Calculated properties

PBEsol run on pyrite-type PbO2 [Pa-3] finished: volume = 13.0 Å^3/atom [measured: PbO2 (P42/mnm): volume = 13.88 Å³/atom (diffraction)]
r²SCAN run on Sc2Ga4AlInO12 [C2], -2% uniaxial strain along [100] finished: longest Ga–neighbour distance in the first coordination sphere = 1.890 Å, mean transverse normal strain = 0.620 %
MS-PBEl run on Mg₂Pt₄B [No. 65] finished: electronic density of states near the Fermi level (within about 0.2 eV) = 0.301 states/eV per atom
PBEsol run on ScRhGeAl₄ [No. 123] finished: lowest optical phonon frequency at Γ (imaginary shown as negative) = 128.7 1/cm
PBEsol+D3(BJ) run on KPH [No. 1] (remark: doubtful) finished: directional harmonic mean hole mass ⟨1/mh*⟩⁻¹ = 1.785 m₀
r2SCAN+rVV10 run on CsFeO₂ [No. 227] (remark: not the ground state) finished: net magnetization = 1.25 μ_B/atom
r²SCAN run on NbIr2Co [P4/mmm] finished: B0 = 308 GPa
HSE06 run on LaAuCu4 [F-43m] finished: calculated electronic band gap = 0.00 eV
PBEsol run on RbInI₄O₁₂ [No. 5] finished: calculated minimum direct band gap = 3.142 eV
HSE06 run on Rb₂SBr₄ [No. 139], sheared by +1.5% between the [100] and [001] axes finished: mean NN distance = 2.801 Å, minimum first-shell coordination distance d_min of Rb = 3.559 Å, longest Rb–neighbour distance in the first coordination sphere = 3.596 Å
PBEsol run on Sr₂VInAl₂S₈ [No. 111] finished: B0 = 37 GPa
r²SCAN run on Ti₅CrSn₂O [No. 8] finished: lattice parameter a = 9.772 Å, unit-cell parameter b = 6.100 Å, c lattice constant = 4.659 Å, mass density = 6.518 g/cm^3, mean NN distance = 2.226 Å, angle between the a and c axes of the conventional cell = 91.88 degrees
r²SCAN run on Fe6SnSi [P4/mmm] finished: electronic density of states near the Fermi level (within about 0.2 eV) = 0.658 states/eV per atom, DOS spin polarization near EF = -44.38 %, largest single-site spin moment (m_max) = 2.727 μ_B
PBEsol run on KBa₂BiO₅ [No. 71], under biaxial strain of -1.5% in the (010) plane, other dimensions fixed finished: electron effective mass m* = 0.75 m₀
HISS run on Zn₃NbAu₄ [No. 123] finished: lowest optical phonon frequency at Γ (imaginary shown as negative) = 43.39 1/cm
GFN1-xTB (tight binding) run on TiNb₂MoS₈ [No. 44] finished: electronic density of states near the Fermi level (within about 0.4 eV) = 0.859 states/eV per atom